At the DFT (PBEsol) level, NiCoFe (P2/m) (-1.6% uniaxial strain along [001]) shows a net magnetization of 1.65 Bohr magnetons per atom. Experimentally, unstrained Fe0.333Co0.333Ni0.333 (alloy, Fm-3m) has a saturation moment per atom of 1.702 μB (5 K, SQUID magnetometry). According to DFT (PBE), Cu4PtRuCo2 (P4mm) has a net magnetization of 0.29 Bohr magnetons per atom. According to HSE06@PBE, Cd2SeTe (R3m) has a calculated min. direct gap of 0.909 eV. At the LAK level, AlBNSb (Cm) (-2.25% uniaxial strain along [010]) shows an electronic DOS in a window of about ±0.2 eV centered on the Fermi energy of 0.275 states/eV per atom.